Simulation summary

Formula, Symmetry, System, Functional, Remark, Volume [Å³/atom], lab value
t-ZrO2, -, 1.5 GPa, rigid-ion Morse (force field), doubtful, 11.0, ZrO2 (P42/nmc) at ambient pressure: volume 11.13 Å³/atom (diffraction)
As1 Nb1 P1 Ta1, Pc, -, PBE, -, 16.8, -
S4 Ti1 Zr1, P4/nbm, initial Pban structure, GFN1-xTB (tight binding), -, 18.5, -
awaruite (Ni3Fe), -, -3% (001) biaxial strain, r²SCAN, -, 10.5, unstrained Ni3Fe (Pm-3m): volume 11.14 Å³/atom (diffraction)
In2GaAlAs4, P-4m2, -, PBE, -, 26.5, -
K3 Na1 O8 S2, P-3m1, -, optB88-vdW, -, 14.4, volume 14.59 Å³/atom (diffraction)
β-Ga2O3, C2/m, +2% uniaxial strain along [010], PBE, -, 11.1, "unstrained Ga2O3 (C2/m): volume 10.44 Å³/atom (273 K, diffraction)"
InGa3As4, P-43m, -, r²SCAN, -, 24.1, -
Mg2 N4 Si1 Sn1, C2, 12 GPa, MACE-MPA-0+D3(BJ) (machine-learned potential), -, 11.4, -
Ge1 Sb3 Sc1 Te7, P3m1, -, LDA, -, 29.7, -
hexagonal Na3Sb, P63/mmc, -, LAK, -, 29.2, volume 29.48 Å³/atom (diffraction)
Si3 Sn1, P3m1, -, PET-OMat-S (machine-learned potential), -, 23.9, -